Computed values

cadmium mercury vanadium oxide CdHgVO4 (#8) | LDA | D(E) averaged from about 0.2 eV below to about 0.2 eV above EF 0.279 states/eV per atom | spin polarization around the Fermi energy 89.89 % | maximum site-projected spin moment 1.048 μ_B
Ge3N2 (R-3m) | revTPSS | D(E) averaged from about 0.2 eV below to about 0.2 eV above EF 0.240 states/eV per atom
ZrZn intermetallic (#123) | r2SCAN | D(E) averaged from about 0.2 eV below to about 0.2 eV above EF 0.245 states/eV per atom | product of resistivity and electron mean free path along the c direction 60.46 10⁻¹⁶ Ω m²
TaVCN (P-3m1) | WC | D(E) averaged from about 0.2 eV below to about 0.2 eV above EF 0.642 states/eV per atom
La3AgN3 (P4/mmm) | PBEsol | D(E) averaged from about 0.2 eV below to about 0.2 eV above EF 0.303 states/eV per atom | G_Hill 62.95 GPa | Young's modulus (Voigt–Reuss–Hill average) 160.8 GPa | C11 195.0 GPa | C12 88.64 GPa | C13 64.89 GPa
yttrium copper arsenide YCuAs (#187) | LDA | D(E) averaged from about 0.2 eV below to about 0.2 eV above EF 0.482 states/eV per atom | average Fermi velocity 4.627 10⁵ m/s
GdPd2In (Fm-3m), -1% biaxial strain in the (001) plane | HSE06 | D(E) averaged from about 0.2 eV below to about 0.2 eV above EF 0.471 states/eV per atom | spin polarization around the Fermi energy -6.96 % | maximum site-projected spin moment 7.117 μ_B | E_strained − E_unstrained 1.911 meV per atom | mean biaxial stress (tension positive) -1.400 GPa
MgCu4Sn (F-43m), +1% biaxial strain in the (001) plane | HSE06 | D(E) averaged from about 0.2 eV below to about 0.2 eV above EF 0.126 states/eV per atom | E_strained − E_unstrained 1.476 meV per atom | mean biaxial stress (tension positive) 1.600 GPa
Sc3As2S (#164) | PBEsol+SOC | D(E) averaged from about 0.2 eV below to about 0.2 eV above EF 0.298 states/eV per atom
magnesium iridium zinc silicide Mg3Ir2ZnSi2 (#156) | HISS+SOC | D(E) averaged from about 0.2 eV below to about 0.2 eV above EF 0.166 states/eV per atom
tin telluride Sn2Te3 (#166) | LDA | D(E) averaged from about 0.2 eV below to about 0.2 eV above EF 0.538 states/eV per atom
radium cadmium antimonide RaCd2Sb2 (#164) | LDA | D(E) averaged from about 0.2 eV below to about 0.2 eV above EF 0.059 states/eV per atom
Mg3Nd intermetallic (#225) | r2SCAN | D(E) averaged from about 0.2 eV below to about 0.2 eV above EF 2.165 states/eV per atom | average Fermi velocity 1.197 10⁵ m/s | spin polarization around the Fermi energy 80.92 % | maximum site-projected spin moment 3.522 μ_B; vs experiment: ordered moment 1.3 μB (for Nd, 2 K, neutron diffraction)
AuRhPt2Ba2B4 (#21) | PBEsol | D(E) averaged from about 0.2 eV below to about 0.2 eV above EF 0.332 states/eV per atom | G_Hill 47.69 GPa | Young's modulus (Voigt–Reuss–Hill average) 121.5 GPa | VRH Poisson's ratio 0.274 | aggregate compressional wave velocity VP 3.990 km/s | transverse acoustic velocity vT in polycrystalline form 2.226 km/s
calcium rhodium aluminum silicide CaRhAl4Si2 (#123) | HSE06 | D(E) averaged from about 0.2 eV below to about 0.2 eV above EF 0.146 states/eV per atom
L12 Ir3Ti | r2SCAN | D(E) averaged from about 0.2 eV below to about 0.2 eV above EF 0.654 states/eV per atom | average Fermi velocity 4.853 10⁵ m/s | G_Hill 186.3 GPa | Young's modulus (Voigt–Reuss–Hill average) 468.2 GPa | C11 484.3 GPa | C12 238.8 GPa
PtAg2Cu4 intermetallic (#139) | rVV10 | D(E) averaged from about 0.2 eV below to about 0.2 eV above EF 0.333 states/eV per atom
Ta3NbRh4In2 (Amm2), +0.8% biaxial strain in the (010) plane | r2SCAN | D(E) averaged from about 0.2 eV below to about 0.2 eV above EF 0.690 states/eV per atom | E_strained − E_unstrained 1.693 meV per atom | mean biaxial stress (tension positive) 2.053 GPa
AgLaPt (P4/nmm) | HSEsol+SOC | D(E) averaged from about 0.2 eV below to about 0.2 eV above EF 0.369 states/eV per atom
hafnium niobium aluminum carbide Hf3NbAl2C2 (#156) | SOGGA | D(E) averaged from about 0.2 eV below to about 0.2 eV above EF 0.328 states/eV per atom
hafnium zinc nitride Hf2ZnN (#194), at 6 GPa | SCAN+rVV10 | D(E) averaged from about 0.2 eV below to about 0.2 eV above EF 0.376 states/eV per atom
cesium arsenide CsAs (#63) | r2SCAN (remark: doubtful: the k-mesh, or the interpolation on it, may be too coarse) | D(E) averaged from about 0.2 eV below to about 0.2 eV above EF 0.475 states/eV per atom | average Fermi velocity 3.764 10⁵ m/s
Sn5SSe3Te (#160), on the lattice of Ge5SSe3Te | r2SCAN | D(E) averaged from about 0.2 eV below to about 0.2 eV above EF 0.155 states/eV per atom
alpha-Sn (Fd-3m), +4.5% biaxial strain in the (001) plane, other dimensions held | WC | D(E) averaged from about 0.2 eV below to about 0.2 eV above EF 0.136 states/eV per atom